| Compound | Symmetry | Case | Method | Remark | Result | experimental value |
|---|---|---|---|---|---|---|
| Zr₃NbN₂ | Amm2, no. 38 | - | DFT-PBEsol | - | average DOS within approximately ±0.2 eV of the Fermi level 0.423 states/eV per atom; direction-averaged Drude plasma frequency 3.773 eV; ρ × λ (directional average) 16.55 10⁻¹⁶ Ω m² | - |
| scheelite-type BaWO4 | I41/a | -2% biaxial strain in the (001) plane | DFT-r2SCAN | - | strain energy 4.929 meV atom⁻¹; direction-averaged in-plane stress σip (positive for tension) -2.405 GPa | - |
| RbTaSCl₄ | C2, no. 5 | -2% biaxial strain in the (010) plane | DFT-PBEsol | - | volume per atom 27.0 Å³ per atom | - |
| chalcopyrite magnesium silicon nitride | I4̄2d, no. 122 | - | DFT-HSE06 | - | calculated lowest direct bandgap 4.965 eV | MgSiN2 (Pna21): smallest direct gap = 6.35 eV (film, optical transmittance) |
| elpasolite Cs₂KCuF₆ | - | - | DFT-HSE06 | - | volume per atom 18.4 Å³ per atom | - |
| ordered NiS₀.₅Te₀.₅ | P4̄m2, no. 115 | - | r2SCAN-L | - | ΔEf -0.28 eV atom⁻¹ | - |
| ordered HgSe₀.₈Te₀.₂ | R3̄m, no. 166 | - | PET-MAD-S 1.6 (machine-learned potential) | - | ΔEf -0.10 eV atom⁻¹ | - |
| Mg₂Cd₄S₃Se₃ | P3m1, no. 156 | - | DFT-r2SCAN | - | ΔEf -1.04 eV atom⁻¹ | - |
| InGa₂AlSb₂As₂ | Cm, no. 8 | - | DFT-PBEsol | - | ΔEf -0.18 eV atom⁻¹ | - |
| Mn4RhAu3 | I4/mmm | - | SevenNet-0 (machine-learned potential) | not the ground state | volume per atom 16.1 Å³ per atom | - |
| sulphuric acid | C2/c, no. 15 | at 3 GPa | DFT (LDA) | - | volume per atom 8.8 Å³ per atom | H2SO4 (C2/c) at ambient pressure: volume = 11.15 Å³/atom (diffraction) |
| Ba₃MgTe₄ | Pm3̄m, no. 221 | - | DFT-r2SCAN | - | calculated Eg 0.28 eV | - |